Simulation summary

cadmium antimonide (CdSb$_{2}$) [#205]; LDA; calculated E$_{g}$: 0.0 eV
C$_{12}$Br$_{8}$N$_{4}$S$_{2}$ [#12], using the C$_{12}$Cl$_{8}$N$_{4}$S$_{2}$ cell parameters; rVV10 (remark: doubtful: the gap is so narrow that the bands may be crossed or inverted); calculated E$_{g}$: 0.1 eV
Au8Zn2Ga [C2/m]; r2SCAN; calculated E$_{g}$: 0.0 eV
TaMoNiAl9 [R3]; PBEsol+DMFT; calculated E$_{g}$: 0.0 eV
Al2NAs [R-3m]; HSE06; calculated E$_{g}$: 0.0 eV
CuBS$_{2}$ [#4], +0.75% uniaxial strain parallel to [001]; DD-RSH-CAM; calculated E$_{g}$: 2.6 eV; vs experimental value: CuBS2 (I-42d): optical gap = 3.61 eV (at an unstated temperature, by diffuse reflectance, on a powder)
Ga$_{7}$N$_{2}$P$_{5}$ [#119]; HSE06; calculated E$_{g}$: 1.2 eV
Mo3Ru3Ga2 [R3m], +1% biaxial strain in the (0001) plane; HSE06; calculated E$_{g}$: 0.0 eV
Mg$_{2}$Ge$_{2}$P$_{3}$As [#5]; HSE06; calculated E$_{g}$: 2.0 eV
Ag$_{2}$CdSiS$_{3}$Te [#6]; HSE06; calculated E$_{g}$: 1.5 eV
C$_{24}$H$_{28}$N$_{2}$O$_{4}$ [#15], 1 GPa; mTASK; calculated E$_{g}$: 2.1 eV
ScHf$_{3}$C$_{2}$Te$_{2}$ [#156]; HSE06; calculated E$_{g}$: 0.0 eV
Hf5ZrGa2O2 [Amm2]; HISS; calculated E$_{g}$: 0.0 eV
CdIn$_{4}$P$_{4}$S [#160], (0001) in-plane biaxial strain of +1%; PBEsol; calculated E$_{g}$: 0.4 eV
6H-zinc sulfide [#186]; HSE06@PBE; calculated E$_{g}$: 3.4 eV; vs experimental value: band gap = 3.84 eV (6H)
barium strontium lead sulfide (Ba$_{2}$SrPbS$_{4}$) [#10], using the Ba$_{2}$SrCaS$_{4}$ cell parameters; RS-DDH; calculated E$_{g}$: 3.1 eV
CdGa$_{2}$S$_{2}$Se$_{2}$ [#1], using the MnGa$_{2}$S$_{2}$Se$_{2}$ cell parameters; GW (G0W0@r2SCAN); calculated E$_{g}$: 3.1 eV; vs experimental value: unstrained CdGa2S2Se2 (phase not stated): band gap = 2.67 eV (300 K, direct, absorption)
Ga$_{4}$GeSb$_{2}$Te [#42], Fmm2-type ordering; MN15; calculated E$_{g}$: 1.6 eV
C$_{11}$H$_{13}$ClN$_{2}$O [#2]; HSE06+D3; calculated E$_{g}$: 4.2 eV
CF$_{5}$NS$_{2}$ [#2], 6 GPa; sX-LDA; calculated E$_{g}$: 4.0 eV
Si$_{2}$H$_{2}$Cl$_{4}$ [#14]; EV93; calculated E$_{g}$: 5.0 eV
lead scandium bismuth oxide (Pb$_{2}$ScBiO$_{6}$) [#225]; HSE06; calculated E$_{g}$: 3.6 eV
ZrTeSe$_{4}$ [#12]; GW (G0W0@HSE06); calculated E$_{g}$: 1.1 eV
AgPS3 [Immm]; HSE06; calculated E$_{g}$: 2.3 eV
Mg4SSe2Te [C222], -0.8% uniaxial strain along [001]; LDA; calculated E$_{g}$: 2.2 eV
hafnium vanadium ruthenium nitride (Hf$_{4}$VRuN$_{4}$) [#8]; PBEsol+DMFT; calculated E$_{g}$: 0.0 eV
zirconium platinum antimonide (ZrPtSb) [#62]; HSE06; calculated E$_{g}$: 0.0 eV
SrPbIn$_{2}$Al$_{2}$Te$_{8}$ [#89]; PBEsol; calculated E$_{g}$: 0.7 eV
Mn3Ni2IrSi6 [C2/m]; HSE12s; calculated E$_{g}$: 0.0 eV
titanium indium nitride (Ti$_{6}$In$_{2}$N) [#123]; PBEsol+DMFT; calculated E$_{g}$: 0.0 eV
Pt7NiGe4 [C2/m]; HSE03; calculated E$_{g}$: 0.0 eV
C3H5N3O8 [Cmc21]; GW (G0W0@r2SCAN); calculated E$_{g}$: 7.5 eV